We ran DFT-LDA on the (100) surface of KLaTi2O6 (space group I-42m) (8.2 Å film) and found that its surface energy per unit area is 1.28 J m-2. When the (100) surface of RuCoGeSi (space group P21) (9.2 Å film) is calculated with r2SCAN meta-GGA, the DOS within ~0.2 eV of E_F is 0.490 states/eV per atom, the spin polarisation near the Fermi level is -2.58 % and the maximum spin magnetic moment on a single atom is 0.726 μB. When a sheet of Sb4Se3Te3 (space group Pm) (1 layer) is calculated with PET-OMAD-S+D3(BJ) (machine-learned potential), the energy of cleavage is 0.85 J m-2. When a neutral vacancy on the N sublattice (VN) (next to 4 Al and 2 Sc) in cubic ScAl₃N₄ (space group Pm3̄m) (supercell size: 32 atoms, reference: pure elements) is calculated with r²SCAN+D3(BJ)-ATM, the E_form is 4.90 eV. We ran DFT (PBEsol) on demicheleite-(I) (BiSI) (space group Pnma) and found that its lattice parameter a is 8.451 Å, its b lattice parameter is 4.129 Å, its unit-cell edge length c is 10.28 Å, its crystal density is 6.814 g cm⁻³, its average nearest-neighbor distance is 2.808 Å and its smallest interatomic separation is 2.611 Å. In experiments on BiSI (Pnma), a = 8.46, b = 4.14, c = 10.15 Å (diffraction, on the paper's own axes) and the density is 6.6 g/cm³ (paraelectric phase I). We ran DFT (PBE) on the (110) surface of tetragonal Ti₂Cd (space group I4/mmm) (6.1 Å thick film) and found that its average nearest-neighbor distance is 2.812 Å, its film thickness t from the outermost nuclear positions is 4.378 Å and its smallest interatomic separation is 2.727 Å. We ran PET-OMat-S (machine-learned potential) on CaCu5-type GdCo₅ and found that its V/N is 13.9 Å³/atom. When GdCo5 (P6/mmm) is measured, the volume is 14.16 Å³/atom (diffraction). When Co3Al4 (space group Cm) is calculated with DFT-LDA, the calculated energy gap is 0.00 eV. We ran DFT (PBE) on orthorhombic WCr₂Si₆ (space group C222) and found that its calculated E_g^dir is 0.443 eV. When a Ca dopant on an In site (CaIn) in rhombohedral NaInF₄ (space group R3̄m) (site fraction 1/4) is calculated with PET-OMat-S (machine-learned potential), the ΔE_sub is -1.29 eV. We ran revPBE on the (101̄0) surface of hexagonal Re₂N (space group P6₃/mmc) (5.0 Å thick film) and found that its WF is 4.62 eV. We ran LAK on the (112̄0) surface of trigonal CdPbSeTe (space group P3m1) (6.9 Å thick film) (remark: doubtful: it includes the strain energy of another functional's geometry) and found that its surface energy per unit area is 0.18 J m-2.